{"formula": "Li2PbNAs", "sg": "P4/mmm", "case": "-1% biaxial strain in the (001) plane", "xc": "PBE", "V/N [Å^3/atom]": 16.2}
{"formula": "rock-salt lead monotelluride", "sg": "No. 225", "case": "+1.2% [001] uniaxial strain", "experimental value": "unstrained PbTe (Fm-3m): volume = 33.36 Å³/atom (120 K, diffraction)", "xc": "GFN1-xTB (tight binding)", "V/N [Å^3/atom]": 30.6}
{"formula": "cubic tungsten monocarbide", "case": "-1.5% equibiaxial strain in (110)", "experimental value": "unstrained WC (P-6m2): volume = 10.38 Å³/atom (diffraction)", "xc": "PBEsol", "V/N [Å^3/atom]": 10.1}
{"formula": "PdNaPSe₄", "sg": "No. 140", "case": "-1% equibiaxial strain in (100)", "xc": "PET-OMAD-S (machine-learned potential)", "V/N [Å^3/atom]": 25.5}
{"formula": "Sn₂ZnCuO₆", "sg": "No. 146", "xc": "MACE-MPA-0 (machine-learned potential)", "V/N [Å^3/atom]": 11.8}
{"formula": "HfNbCr2Mo4", "sg": "P4/mmm", "case": "+1% uniaxial strain along [001]", "xc": "r2SCAN", "V/N [Å^3/atom]": 15.4}
{"formula": "Zn₂SrGe₂", "sg": "No. 139", "xc": "PBEsol", "V/N [Å^3/atom]": 19.8}
{"formula": "SnNiCuAg", "sg": "No. 25", "case": "+1.5% [001] uniaxial strain", "xc": "PBE", "V/N [Å^3/atom]": 15.7}
{"formula": "AlSc₂YN₄", "sg": "No. 1", "case": "ordered P1 structure with 58% unlike-atom pairs", "xc": "PET-OMAD-S (machine-learned potential)", "V/N [Å^3/atom]": 11.4}
{"formula": "ordered PtGe₀.₅Si₀.₅", "sg": "No. 26", "case": "+1.5% [010] uniaxial strain", "xc": "LDA", "V/N [Å^3/atom]": 15.3}
{"formula": "Ti₂ZrO₆", "sg": "No. 21", "case": "under 1.5 GPa", "xc": "PET-OMat-S+D3(BJ) (machine-learned potential)", "V/N [Å^3/atom]": 21.2}
{"formula": "ordered Sc₀.₅In₀.₅N", "sg": "No. 12", "xc": "LDA", "V/N [Å^3/atom]": 11.6}
{"formula": "Pd₆GeSi₂", "sg": "No. 189", "case": "+1.5% [11-20] uniaxial strain", "xc": "LDA", "V/N [Å^3/atom]": 13.9}
{"formula": "ScGaN2", "sg": "P4/mmm", "xc": "PBEsol", "V/N [Å^3/atom]": 10.5}
{"formula": "NiLaO₃", "sg": "No. 221", "case": "under 3 GPa", "experimental value": "NiLaO3 (R-3c) at ambient pressure: volume = 11.30 Å³/atom (diffraction)", "xc": "WC", "V/N [Å^3/atom]": 10.7}
{"formula": "body-centered cubic elemental tantalum", "experimental value": "volume = 18.06 Å³/atom (diffraction)", "xc": "PBEsol", "V/N [Å^3/atom]": 17.7}
{"formula": "KAsSiO", "sg": "No. 160", "xc": "PBEsol", "V/N [Å^3/atom]": 31.6}
{"formula": "ordered Sn₀.₄Ge₀.₆S₀.₂Se₀.₈", "sg": "No. 8", "case": "-1% equibiaxial strain in (001)", "xc": "r2SCAN", "V/N [Å^3/atom]": 24.7}
{"formula": "Ir₄InCuO₈", "sg": "No. 216", "case": "+1.2% [110] uniaxial strain", "xc": "PBE", "V/N [Å^3/atom]": 12.6}
{"formula": "lithium metaniobate", "sg": "No. 12", "experimental value": "LiNbO3 (R3c): volume = 10.62 Å³/atom (293 K, diffraction)", "xc": "SevenNet-0 (machine-learned potential)", "V/N [Å^3/atom]": 12.6}
{"formula": "vacancy-ordered double perovskite cesium hexachlorotellurate(IV)", "sg": "No. 225", "experimental value": "volume = 31.65 Å³/atom (diffraction)", "xc": "LDA", "V/N [Å^3/atom]": 28.7}
{"formula": "zinc-blende niobium(III) nitride", "sg": "No. 216", "experimental value": "NbN (Fm-3m): volume = 10.50 Å³/atom (diffraction)", "xc": "MACE-MPA-0 (machine-learned potential)", "V/N [Å^3/atom]": 13.0}
{"formula": "RhIr₃Mn₄Si₄", "sg": "No. 6", "xc": "PET-OMat-S (machine-learned potential)", "V/N [Å^3/atom]": 14.0}
{"formula": "SnSi₃CGe₃", "sg": "No. 8", "xc": "GFN1-xTB (tight binding)", "V/N [Å^3/atom]": 20.1}
{"formula": "ordered W₀.₇₅Mo₀.₂₅S₂", "sg": "No. 44", "case": "+0.75% equibiaxial strain in (010)", "xc": "GFN1-xTB (tight binding)", "V/N [Å^3/atom]": 17.4}
{"formula": "SnTiPb₂O₆", "sg": "No. 25", "case": "+1% equibiaxial strain in (001)", "xc": "SevenNet-0 (machine-learned potential)", "V/N [Å^3/atom]": 13.8}
{"formula": "calcite-type nitrate of soda", "case": "under 1.5 GPa", "experimental value": "NaNO3 (R-3c) at ambient pressure: volume = 12.69 Å³/atom (diffraction)", "xc": "LDA", "V/N [Å^3/atom]": 10.9}
{"formula": "Pb₂Se₂VO₈Cl", "sg": "No. 4", "case": "under 4 GPa", "experimental value": "Pb2Se2VO8Cl (P21) at ambient pressure: volume = 15.75 Å³/atom (293 K, diffraction)", "xc": "PET-OMat-S (machine-learned potential)", "V/N [Å^3/atom]": 15.2}
{"formula": "CrTa₂Si₆", "sg": "No. 21", "xc": "PET-OMat-S (machine-learned potential)", "V/N [Å^3/atom]": 13.9}
{"formula": "ordered SbP₁.₅As₀.₅Al", "sg": "No. 38", "xc": "PET-OMat-S (machine-learned potential)", "V/N [Å^3/atom]": 25.4}
{"formula": "hexagonal GST147", "sg": "No. 164", "xc": "LDA", "V/N [Å^3/atom]": 30.3}
{"formula": "ScCuSbCl", "sg": "No. 160", "xc": "PBE+D3(BJ)", "V/N [Å^3/atom]": 21.7}